Simulation summary

formula & space group & case & functional & result & measured \\
\hline
Fe3Co2Mn7 & P-4m2 & - & PBEsol & density 9.173 g/cm³; mean distance to the nearest neighbour 2.413 Å; lattice constant a 3.444 Å; lattice constant c 10.22 Å; mean distance from the Mn site to its 12 nearest neighbours 2.428 Å & - \\
Al2AsSb & #156 & +1% uniaxial strain along [1-100] & LDA & lattice constant a 4.178 Å; lattice constant c 13.67 Å; density 4.055 g/cm³; mean distance to the nearest neighbour 2.518 Å; shortest distance from As to its first shell of neighbours 2.458 Å; longest distance from As to its first shell of neighbours 2.523 Å & - \\
SnS2 (tin(IV) sulfide) & #122 & - & PBE+D3(BJ) & volume 26 Å³ per atom & - \\
Ir5B4 & P63/mmc & - & PBE & density of states within about 0.4 eV of the Fermi level 0.394 states/eV per atom & - \\
Ge2CO2 & #119 & -2.4% biaxial strain in the (001) plane & PBE+D2 & mean electronic relative permittivity 4.734 & - \\
AlTaO4 & Cmmm & +2% biaxial strain in the (100) plane & PBE & volume 11 Å³ per atom & unstrained AlTaO4 (C2/m): volume 11.73 Å³/atom (diffraction) \\
HfTa3O8 & #65 & - & PBEsol & volume 10 Å³ per atom & - \\
Pt2Ni2GeSi3 & #6 & +1% uniaxial strain along [100] & PBE & density of states within about 0.2 eV of the Fermi level 0.273 states/eV per atom; energy relative to the unstrained cell 0.805 meV/atom; uniaxial stress, positive in tension 1.761 GPa & - \\